Calculated properties

Formula, Symmetry, Case, lab value, Method, Result
Sb2 Te3, "R-3m, #166", "isolated sheet, layer count 3", -, PBE+D3(BJ), E_vac − E_VBM 4.6 eV
Nb1 O4 Ti1(100) surface, "Cmmm, #65", 13.2 Å thick film, -, SevenNet-l3i5 (machine-learned potential), surface energy per unit area 0.6 J m⁻²
Pt1 S4 Se2 Sn2, "C2/m, #12", "isolated sheet, layer count 2", -, SevenNet-l3i5+D3(BJ) (machine-learned potential), cleaving energy 0.4 J m⁻²
Cu3TaSe4, P-43m, "Te substituting for Se, 1 in 16", "undoped Cu3TaSe4 (P-43m): band gap = 2.43 eV (powder, optical absorption)", HSE, calculated widest band gap in the vicinity of the Fermi level 2.301 eV; calculated HOMO-LUMO gap 2.301 eV